Computed values

half-Heusler ZrCoSb (space group F4̄3m) / RPBE / cell parameter a: 6.140 Å [lab value: a = 6.068 Å (half-Heusler)]